crystal & space group & case & functional & remark & result & experiment \\
\hline
AlB2-type hafnium diboride & - & H_i^0, Hf-rich limit, 24-atom supercell & LDA & doubtful: it includes the strain energy of another functional's geometry & defect formation enthalpy ΔHf 1.36 eV & - \\
monoclinic PdNiSi2(010) slab & P2_1/m, monoclinic & 8.5 Å slab & PBE & doubtful: it includes the strain energy of another functional's geometry & surface formation energy 1.65 J/m^2 & - \\
wurtzite cadmium telluride & - & - & HSE06@PBE & - & calculated widest band gap in the vicinity of the Fermi level 1.553 eV; calculated energy gap between occupied and unoccupied states 1.553 eV & CdTe (P63mc): band gap = 1.47 eV (film, UV-Vis absorption) \\
monoclinic BiSbSeTe2 & P2/m, monoclinic & free-standing 2D crystal, 3 monolayers & PBE+D3(BJ) & - & calculated energy gap 0.28 eV & - \\
monoclinic Bi3SbSe3Te3 & Cm, monoclinic & - & PET-OMAD-S (machine-learned potential) & - & bulk elastic modulus 30 GPa & - \\
cubic Cu (copper) & Fm-3m, cubic & - & PBE & - & density of states within about 0.4 eV of the Fermi energy 0.271 states/eV per atom & - \\
rhombohedral ZrTiN2(11-20) slab & R-3m, rhombohedral & 7.8 Å slab & LDA & - & work function φ 2.73 eV & - \\
monoclinic Hf2TiZrS8 & P2/m, monoclinic & - & LAK & doubtful: it includes the strain energy of another functional's geometry & mixing enthalpy with respect to P2/m Hf3ZrS8 and P2/m Ti3ZrS8 6.446 meV per atom & - \\
tetragonal YTaGa6(100) slab & I4mm, tetragonal & 8.0 Å slab & PBE & doubtful: the cells may differ in a second way, such as a distortion that only some of them made, so their differences needn't come from the stated change & surface formation energy 1.00 J/m^2 & - \\
Sr2HfZrO6 & I4/m & (100) surface, 5.7 Å film & PBEsol & - & average distance from each atom to its closest neighbor 2.080 Å; geometric slab thickness excluding atomic radii 4.745 Å; minimum interatomic distance 1.917 Å & - \\
triclinic La9Pd5Pt & P1, triclinic & - & SevenNet-l3i5 (machine-learned potential) & - & ΔHf -0.73 eV per atom & - \\
hexagonal SrMnO3 (strontium manganite) & P6_3/mmc, hexagonal & - & PBEsol & not the ground state & maximum local spin moment 2.678 μ_B & SrMnO3 (cubic perovskite, Pm-3m): ordered moment = 2.6 μB (for Mn) \\
hexagonal Mg2PCl(11-20) slab & P-6m2, hexagonal & 13.4 Å slab & HSE06@PBE & - & CBM depth below vacuum 3.12 eV & - \\
rhombohedral YSc2AlN4(11-20) slab & R3m, rhombohedral & 8.0 Å slab & PBE & - & CBM depth below vacuum 1.97 eV & - \\
monoclinic ZnWO4 (zinc tungstate) & P2/c, monoclinic & (010) face, 5.8 Å slab & PBE & - & VBM depth below vacuum 7.37 eV & - \\
rutile hafnium oxide(001) slab & P4_2/mnm, tetragonal & 4.8 Å slab & PBE & - & surface formation energy 2.24 J/m^2 & - \\
trigonal W4SSe7 & P3m1, trigonal & substitutional vanadium on the tungsten site (site 3 of 4), 1 in every 12 substituted & MACE-MPA-0+D3(BJ) (machine-learned potential) & - & ΔE_sub -0.23 eV & - \\
monoclinic Ti2Cr6CN3 & C2, monoclinic & - & PBEsol & doubtful: the average over energy may be far from the value at the Fermi level itself, and can even change the other way & density of states within about 0.4 eV of the Fermi energy 0.903 states/eV per atom & - \\
ZrNb3C2N2 & P3m1 & (11-20) surface, 6.1 Å film & r²SCAN & - & work function φ 3.89 eV & - \\
trigonal TaVC(11-20) slab & P3m1, trigonal & 4.5 Å slab & PW91 & doubtful: it includes the strain energy of another functional's geometry & surface formation energy 3.23 J/m^2 & - \\
orthorhombic SnSi3(010) slab & Fmm2, orthorhombic & H-terminated 4.8 Å slab & PBE & - & VBM depth below vacuum 5.00 eV & - \\
rock-salt germanium carbide & - & B_C, 1 in every 16 substituted & GFN1-xTB (tight binding) & - & density of states within about 0.4 eV of the Fermi energy 0.391 states/eV per atom & - \\
orthorhombic HfTaSi(110) slab & Fmmm, orthorhombic & 8.9 Å slab & WC & - & work function φ 3.65 eV & - \\
monoclinic Sn2GeSi5 & Pm, monoclinic & - & HSE06 & - & calculated energy gap 0.84 eV & - \\